DFT-PBEsol predicts that In$_5$Ga$_2$PAs$_6$ in R3m (biaxially strained by -0.75% in the (0001) plane) has a lattice constant a of 4.169 Å, a c of 72.47 Å, a density of 5.453 g cm⁻³, a mean NN distance of 2.538 Å, a minimum distance from As to its nearest neighbors of 2.450 Å and a distance from arsenic to the furthest atom in its first coordination sphere of 2.637 Å.
DFT-PBE gives ZrNb7N8 in C2/m (+1% biaxial strain in the (010) plane) a lattice constant a of 20.96 Å, a lattice parameter b of 3.090 Å, a c of 5.518 Å, a density of 7.981 g cm⁻³, a mean NN distance of 2.204 Å and a minimum distance from N to its nearest neighbors of 2.189 Å.
DFT-PBE gives ZnCu$_2$ in I4/mmm (biaxially strained by +1% in the (001) plane) a lattice constant a of 2.968 Å, a c of 8.665 Å, a density of 8.377 g cm⁻³, a mean NN distance of 2.539 Å, a minimum distance from Zn to its nearest neighbors of 2.556 Å and a distance from zinc to the furthest atom in its first coordination sphere of 2.556 Å.
rVV10 gives GeBi$_2$Sb$_2$Se$_7$ in P3m1 (biaxially strained by +0.5% in the (0001) plane) a lattice constant a of 4.180 Å, a c of 22.42 Å, a density of 6.298 g cm⁻³, a mean NN distance of 2.901 Å, a minimum distance from Sb to its nearest neighbors of 2.861 Å and a distance from antimony to the furthest atom in its first coordination sphere of 3.079 Å.
DFT-PBE predicts that Ta$_5$V$_2$Fe$_6$ in R$\bar{3}$m has a lattice constant a of 4.886 Å and a c of 26.40 Å.
DFT-PBEsol gives Ti$_5$C$_2$N$_3$ in R$\bar{3}$m (biaxially strained by -1% in the (0001) plane) a lattice constant a of 2.968 Å, a c of 36.95 Å, a density of 5.397 g cm⁻³, a mean NN distance of 2.098 Å, a minimum distance from Ti to its nearest neighbors of 2.091 Å and a distance from titanium to the furthest atom in its first coordination sphere of 2.134 Å.
DFT-PBE predicts that HfZr$_2$TiN$_4$ in Imm2 (biaxially strained by -0.75% in the (001) plane) has a lattice constant a of 3.105 Å, a lattice parameter b of 10.73 Å, a c of 5.432 Å, a density of 8.532 g cm⁻³, a mean NN distance of 2.224 Å and a minimum distance from Ti to its nearest neighbors of 2.202 Å.
Experiment gives unstrained CdSnO3 (perovskite type, Pnma) a density of 7.615 g/cm³ (X-ray cell volume). DFT-PBE predicts that CdSnO$_3$ in Cm (biaxially strained by +1% in the (100) plane) has a lattice constant a of 13.50 Å, a lattice parameter b of 3.304 Å, a c of 6.844 Å, a density of 6.892 g cm⁻³, a mean NN distance of 2.125 Å and a minimum distance from Cd to its nearest neighbors of 2.241 Å.
DFT-PBE predicts that Nb$_2$Co$_3$Ag in R$\bar{3}$m (uniaxially strained by -1% along [1$\bar{1}$00]) has a lattice constant a of 4.823 Å, a c of 12.63 Å, a density of 9.152 g cm⁻³, a mean NN distance of 2.561 Å, a minimum distance from Nb to its nearest neighbors of 2.804 Å and a distance from niobium to the furthest atom in its first coordination sphere of 3.102 Å.
Experimentally, HfNi5 (fcc, F-43m) at ambient pressure has a = 6.69 Å. DFT-PBE gives AuBe5-type HfNi$_5$ (P = 10 GPa) a lattice constant a of 6.579 Å, a density of 11.01 g cm⁻³, a mean NN distance of 2.448 Å and a Ni-site bond distance averaged over the first neighbor shell of 2.498 Å.
DFT-PBEsol gives CuCrHfSe4 in P2/m (-2% uniaxial strain along [001]) a lattice constant a of 6.275 Å, a lattice parameter b of 3.688 Å, a c of 11.68 Å, a density of 7.497 g cm⁻³, a mean NN distance of 2.530 Å and a minimum distance from Cu to its nearest neighbors of 2.471 Å.
In the lab, LiZnSb (GaGeLi type, P63mc) shows a density of 5.222 g/cm³. DFT (r2SCAN) gives LiZnSb in P4/nmm a lattice constant a of 4.279 Å, a c of 6.827 Å, a density of 5.157 g cm⁻³, a mean NN distance of 2.784 Å, a minimum distance from Sb to its nearest neighbors of 2.746 Å and a distance from antimony to the furthest atom in its first coordination sphere of 3.070 Å.
DFT-PBEsol gives RuNiAl2 in P4/mmm a lattice constant a of 2.971 Å, a c of 5.675 Å, a density of 7.084 g cm⁻³, a mean NN distance of 2.534 Å, a minimum distance from Ni to its nearest neighbors of 2.533 Å and a distance from nickel to the furthest atom in its first coordination sphere of 2.971 Å.
DFT (r2SCAN) gives Nb$_2$TiWO$_8$ in Cm a lattice constant a of 12.50 Å, a lattice parameter b of 3.989 Å, a c of 6.394 Å, a density of 5.961 g cm⁻³, a mean NN distance of 1.916 Å and an angle between the a and c axes of the conventional cell of 107.6 °.
In the lab, LaCoO3 (Pm-3m) shows a = 3.82 Å (diffraction). In the lab, LaCoO3 (perovskite, R-3c) shows a density of 7.3 g/cm³ (from unit-cell volume). DFT (r2SCAN) gives cubic LaCoO3 in Pm-3m a lattice constant a of 3.813 Å, a density of 7.365 g cm⁻³ and a mean NN distance of 2.064 Å.
PBE+D3(BJ) predicts that Ga$_2$TeSe in R3m has a lattice constant a of 3.938 Å, a c of 24.30 Å, a density of 5.280 g cm⁻³, a mean NN distance of 2.512 Å, a minimum distance from Te to its nearest neighbors of 2.636 Å and a distance from tellurium to the furthest atom in its first coordination sphere of 2.636 Å.
DFT-PBE gives W$_3$MoO$_{12}$ in Pmm2 (biaxially strained by -0.8% in the (001) plane) a lattice constant a of 5.305 Å, a lattice parameter b of 10.62 Å, a c of 4.060 Å, a density of 6.096 g cm⁻³, a mean NN distance of 1.823 Å and a minimum distance from W to its nearest neighbors of 1.759 Å.
DFT-PBE predicts that Hf$_3$ZrO$_8$ in Pmm2 (biaxially strained by +1.2% in the (100) plane) has a lattice constant a of 3.564 Å, a lattice parameter b of 7.280 Å, a c of 5.305 Å, a density of 9.105 g cm⁻³, a mean NN distance of 2.061 Å and a minimum distance from Zr to its nearest neighbors of 2.063 Å.
DFT-PBEsol gives GeSiO$_4$ in P2$_1$ (biaxially strained by -1.6% in the (001) plane) a lattice constant a of 4.920 Å, a lattice parameter b of 4.957 Å, a c of 7.047 Å, a density of 3.183 g cm⁻³, a mean NN distance of 1.666 Å and a minimum distance from Ge to its nearest neighbors of 1.743 Å.
DFT (LDA) predicts that SiGe in R$\bar{3}$m has a lattice constant a of 3.901 Å, a c of 19.07 Å, a density of 3.993 g cm⁻³, a mean NN distance of 2.360 Å, a minimum distance from Si to its nearest neighbors of 2.332 Å and a distance from silicon to the furthest atom in its first coordination sphere of 2.387 Å.
DFT-PBE gives ScPb$_2$NbO$_6$ in Pmm2 a lattice constant a of 4.014 Å, a lattice parameter b of 8.098 Å, a c of 4.441 Å, a density of 7.458 g cm⁻³ and a mean NN distance of 2.041 Å.
DFT-PBE gives Zr$_2$TaNbN$_4$ in P$\bar{6}$m2 a lattice constant a of 3.068 Å, a c of 11.16 Å, a density of 9.357 g cm⁻³, a mean NN distance of 2.234 Å, a minimum distance from Nb to its nearest neighbors of 2.217 Å and a distance from niobium to the furthest atom in its first coordination sphere of 2.217 Å.
DFT-PBEsol predicts that Cu2CdSnO4 in P-3m1 (at 8 GPa) has a lattice constant a of 3.288 Å, a c of 11.51 Å, a density of 6.503 g cm⁻³, a mean NN distance of 1.875 Å, a minimum distance from O to its nearest neighbors of 1.737 Å and a distance from oxygen to the furthest atom in its first coordination sphere of 1.837 Å.
DFT-PBEsol gives PdNiGe$_2$ in Pmn2$_1$ a lattice constant a of 3.518 Å, a lattice parameter b of 5.537 Å, a c of 5.979 Å, a density of 8.850 g cm⁻³, a mean NN distance of 2.406 Å and a minimum distance from Pd to its nearest neighbors of 2.398 Å.
DFT-PBE gives Al4PAs3 in Pmm2 a lattice constant a of 4.015 Å, a lattice parameter b of 8.031 Å, a c of 5.666 Å, a density of 3.305 g cm⁻³ and a mean NN distance of 2.436 Å.
DFT-PBE predicts that MgMnOS in Cm has a lattice constant a of 6.075 Å, a lattice parameter b of 3.247 Å, a c of 6.210 Å, a density of 3.777 g cm⁻³, a mean NN distance of 2.221 Å and an angle between the a and c axes of the conventional cell of 114.0 °.
DFT-PBE gives Y$_6$PtNi$_{12}$Al$_4$ in Im$\bar{3}$m a lattice constant a of 9.028 Å.
DFT-PBEsol gives WMo$_5$N$_6$ in C2/m (uniaxially strained by -2% along [010]) a lattice constant a of 14.80 Å, a lattice parameter b of 2.770 Å, a c of 5.681 Å, a density of 10.65 g cm⁻³, a mean NN distance of 2.148 Å and a minimum distance from W to its nearest neighbors of 2.144 Å.
DFT-PBE gives PbCdTe$_2$ in R$\bar{3}$m (biaxially strained by +0.5% in the (0001) plane) a lattice constant a of 4.503 Å, a c of 21.76 Å, a density of 7.496 g cm⁻³, a mean NN distance of 3.127 Å, a minimum distance from Pb to its nearest neighbors of 3.263 Å and a distance from lead to the furthest atom in its first coordination sphere of 3.263 Å.
PBE+U predicts that Ca$_3$Gd$_2$Co$_{17}$Ge$_8$ in Amm2 has a lattice constant a of 4.011 Å, a lattice parameter b of 25.42 Å and a c of 8.950 Å.
Experimentally, unstrained SiO2 (hexagonal quartz-like) has a density of 2.65 g/cm³. DFT-PBEsol predicts that SiO$_2$ in Ima2 (uniaxially strained by -0.75% along [100]) has a lattice constant a of 9.756 Å, a lattice parameter b of 8.689 Å, a c of 5.157 Å, a density of 1.826 g cm⁻³, a mean NN distance of 1.615 Å and a minimum distance from O to its nearest neighbors of 1.609 Å.
DFT-PBE predicts that AgCu$_2$Sb in P3m1 (uniaxially strained by +0.75% along [11$\bar{2}$0]) has a lattice constant a of 4.345 Å, a c of 12.89 Å, a density of 8.383 g cm⁻³, a mean NN distance of 2.630 Å, a minimum distance from Ag to its nearest neighbors of 2.539 Å and a distance from silver to the furthest atom in its first coordination sphere of 3.272 Å.